DFT results

AlInGaP2As (space group #25) (m/n superlattice, m = 1, n = 1) was studied in PBE, where its directional harmonic mean hole mass ⟨1/mh*⟩⁻¹ equals 0.191 mₑ, its Voigt–Reuss–Hill shear modulus equals 39.09 GPa, its modulus of elasticity (Hill average) equals 98.25 GPa, its Poisson's ratio (Hill) equals 0.257, its estimated Vickers hardness (empirical correlation) equals 5.902 GPa and its isotropic aggregate VP equals 5.395 km s⁻¹.
Within r2SCAN, InAl3As2P2 (space group #25) (m/n superlattice, m = 2, n = 2) is found to have a mean separation ⟨d⟩ between phosphorus and its 4 closest neighbors of 2.431 Å.
ordered Ba0.5Sr0.5O2 (space group #123) (m/n superlattice, m = 1, n = 1) was studied in r2SCAN, where its volume equals 15.4 Å3/atom.
PbSnSSe (space group #123) was studied in PBE, where its volume equals 27.5 Å3/atom.
Within SevenNet-l3i5 (machine-learned potential), CeLaTa2Se2 (space group #99) is found to have a volume of 26.1 Å3/atom.
As measured, WSi2 (I4/mmm) has a C44 of 211.6 GPa, a Poisson's ratio of 0.15 (single crystal, ultrasonic pulse echo at room temperature) and a Debye temperature of 715 K. Within SevenNet-0 (machine-learned potential), tetragonal tungsten disilicide is found to have an elastic stiffness coefficient c44 of 58.93 GPa, a Poisson's ratio (Hill) of 0.365, an isotropic aggregate VP of 5.596 km s⁻¹, an isotropic aggregate VS of 2.583 km s⁻¹ and a Debye characteristic temperature from elastic data of 362.0 K.
A two-dimensional crystal of ZnAl2S4 (zinc thioaluminate) (bilayer, 0° twist, S over deeper-lying S) was studied in PBE+D3(BJ) (remark: doubtful), where its workfunction equals 3.16 eV.
Zn4TeSeS2 (space group #6) (m/n superlattice, m = 2, n = 2) was studied in LDA, where its formation energy from the elements equals -0.70 eV atom⁻¹.